[LDA] ScCl3 [#148], (0001) biaxial strain, ε = +1.5%: hole mass (harmonic mean over directions) = 1.005 m_e, energy relative to the unstrained cell = 0.920 meV/atom, mean in-plane stress, positive in tension = 0.881 GPa
[PBE+D3(BJ)] VSe2 [P-3m1]: density of states within about 0.2 eV of the Fermi level = 0.710 states/eV per atom, mean Fermi velocity = 3.228 10⁵ m/s, spin polarisation near the Fermi level = 0.30 %, largest spin moment on one atom = 0.351 μB
[LDA] AlZn [#166] (remark: doubtful: it includes the strain energy of another functional's geometry): energy relative to the Cm structure = -1.61 meV/atom
[LDA] SnSi5C6 [#156], under uniaxial strain of -3% in the [11-20] direction (remark: doubtful: the gap is so narrow that the bands may be inverted): hole mass (harmonic mean over directions) = 0.610 m_e
[r²SCAN] brownmillerite Sr2In2O5 [Ima2]: formation energy = -2.39 eV/atom
[LDA] Al4As3Sb [R3m], at 8 GPa (remark: without LO-TO splitting): highest zone-center phonon = 427 cm-1
[GGA-PBE] CuAl3 [#221]: Drude plasma energy (mean over directions) = 10.52 eV, resistivity times mean free path, ρλ (mean over directions) = 6.113 10⁻¹⁶ Ω m²
[HSEsol] NaCu2Br3 [Cmcm]: computed smallest direct gap = 2.922 eV
[GGA-PBE] ferberite (FeWO4) [P2/c], +2% uniaxial strain along [001] (remark: doubtful): density of states within about 0.4 eV of the Fermi level = 0.468 states/eV per atom, spin polarisation near the Fermi level = -99.60 %
[AM05] YLiPCl [#160], (0001) biaxial strain, ε = +0.75%: electron effective mass = 0.79 m_e
[PET-OMat-S (machine-learned potential)] Hf2ZrSi2N5 [I4/mmm]: formation energy = -0.91 eV/atom
[r²SCAN] TaPb2ScO6 [#38] (remark: doubtful): electron effective mass = 0.83 m_e
[GGA-PBEsol] CuCl [Fm-3m]: volume = 15.6 Å³/atom [experiment: CuCl (P63mc): volume = 21.25 Å³/atom (diffraction)]
[GGA-PBEsol] YScGaN3 [Imm2]: lowest optical phonon at the zone centre (negative if imaginary) = -163.7 cm⁻¹
[r²SCAN] VTi3C2N2 [#160]: density = 5.347 g/cm³, mean distance to the nearest neighbour = 2.103 Å, lattice constant a = 3.005 Å, lattice constant c = 29.38 Å, mean distance from the Ti site to its 6 nearest neighbours = 2.132 Å
[LDA] TiCa2GeN4 [#82], (001) biaxial strain, ε = -3%: hole mass (harmonic mean over directions) = 1.875 m_e
[GGA-PBEsol] Al8Mn4Lu [#139]: density of states within about 0.4 eV of the Fermi level = 0.666 states/eV per atom
[revPBE] TaNbN2 [C2/m], +1.5% biaxial strain in the (001) plane: computed band gap = 0.00 eV
[MACE-MPA-0 (machine-learned potential)] TiHfSr3O7 [#107]: lowest optical phonon at the zone centre (negative if imaginary) = -169.0 cm⁻¹
[GGA-PBE] Ni2CoGe6 [#139], (001) biaxial strain, ε = +1%: lattice constant a = 4.090 Å, lattice constant c = 16.96 Å, density = 7.162 g/cm³, mean distance to the nearest neighbour = 2.475 Å, shortest distance from Ni to its first shell of neighbours = 2.482 Å, longest distance from Ni to its first shell of neighbours = 2.507 Å
[GGA-PBE] K2TaNbO6 [P4/mmm], +5.4% shear strain between [001] and [100]: computed smallest direct gap = 1.894 eV
[MACE-MPA-0 (machine-learned potential)] LuLaK2S4 [#12]: volume = 27.2 Å³/atom
[r²SCAN] Ti2LaKO6 [#121] (remark: doubtful): hole mass (harmonic mean over directions) = 1.271 m_e
[PBE+D3(BJ)] WVS4 [P-6m2], -3% biaxial strain in the (0001) plane: magnetic moment = 0.10 μB/atom